- RbAgC2 (P4/mmm): LDA calculated electronic band gap 2.19 eV
- MgCd2Sn2Te5 (I-4m2, No. 119): HISS calculated electronic band gap 0.55 eV
- YRh2Sn (I4/mmm, No. 139), +4.5% shear strain between [110] and [001]: r²SCAN+D3(BJ) calculated electronic band gap 0.00 eV
- Ba3Hf2PbO9 (P-3m1, No. 164): HISS calculated electronic band gap 5.50 eV
- Ba2SrCaO4 (P2/m, No. 10): r²SCAN+D3(BJ) calculated electronic band gap 2.74 eV
- SrCa3Te2S2 (Cmmm, No. 65), +1.5% biaxial strain in the (001) plane: HSE06 calculated electronic band gap 2.71 eV
- Ti2AgGa (Fm-3m): HSE06 calculated electronic band gap 0.00 eV
- SnPtS3Te (Pm, No. 6): HSE06+D3(BJ) calculated electronic band gap 0.83 eV
- Sc2O2IBr (C2/m, No. 12): r²SCANh calculated electronic band gap 3.09 eV
- AlB2N3 (Cmc2_1, No. 36), at 12 GPa: r²SCAN+D3(BJ) calculated electronic band gap 4.91 eV
- Nb2Ta (C2/m, No. 12), +0.5% uniaxial strain along [100]: r²SCAN+SOC calculated electronic band gap 0.00 eV
- InPS4 (I-4, No. 82): HLE17 calculated electronic band gap 2.91 eV [experimental value: band gap 3.44 eV]
- LiScO2 (I-42d, No. 122): PBEsol calculated electronic band gap 4.59 eV
- CdHgZn5Se7 (R3m, No. 160): HSE06 calculated electronic band gap 1.25 eV
- InGaPAs (P3m1, No. 156), +1.6% biaxial strain in the (10-10) plane: r2SCAN calculated electronic band gap 0.21 eV
- Li5NBr2 (Immm, No. 71): HSE06 calculated electronic band gap 3.40 eV
- Lu3GaC (Pm-3m, No. 221): HSE06 calculated electronic band gap 0.00 eV
- Mo3AlGa2Sb3 (Fmm2, No. 42), -2.4% biaxial strain in the (100) plane, other dimensions held: HISS calculated electronic band gap 0.00 eV
- Au4CuSi (P4/mmm, No. 123): HISS calculated electronic band gap 0.00 eV
- LaTaO4 (I41/a), +1.2% biaxial strain in the (001) plane: HSE06 calculated electronic band gap 6.35 eV
- CsCdYF6 (P312, No. 149): r²SCAN+D3(BJ)-ATM+SOC calculated electronic band gap 5.90 eV
- Ga2Sb2S3Te3 (R-3m, No. 166): r²SCAN+rVV10 calculated electronic band gap 0.00 eV
- In2GaAlO6 (P-6m2, No. 187), +0.8% biaxial strain in the (0001) plane: HSE06 calculated electronic band gap 3.45 eV
- CoNi2Cd3 (P4/mmm), on the lattice of CoNi2Ga3: PBEsol+SOC calculated electronic band gap 0.00 eV
- CsNaCaH4 (I4mm): PBEsol calculated electronic band gap 2.66 eV
- Ta3In (P63/mmc): HSE06 calculated electronic band gap 0.00 eV
- HgZn4Se2Te3 (R3m, No. 160), +1.2% uniaxial strain along [11-20]: GW (G0W0@r²SCAN) calculated electronic band gap 0.65 eV
- Rb2TeS2 (Cmc2_1, No. 36), +3% biaxial strain in the (001) plane: HSE06 calculated electronic band gap 1.95 eV
- LiTaPtHg (F-43m), on the lattice of LiTaPtZn: HSE12s calculated electronic band gap 1.56 eV
- Y2CS (R3m, No. 160), -1.5% biaxial strain in the (11-20) plane: HSE06 calculated electronic band gap 0.99 eV
- 4H-SnS2 (P63mc), +4.5% biaxial strain in the (0001) plane, other dimensions held: HSE06+D3(BJ) calculated electronic band gap 1.91 eV [experimental value: unstrained SnS2 (4-layer polytype, P63mc): band gap 2.22 eV (optical absorption)]
- ordered InP0.8Sb0.2 (Imm2, No. 44): r²SCANh calculated electronic band gap 0.74 eV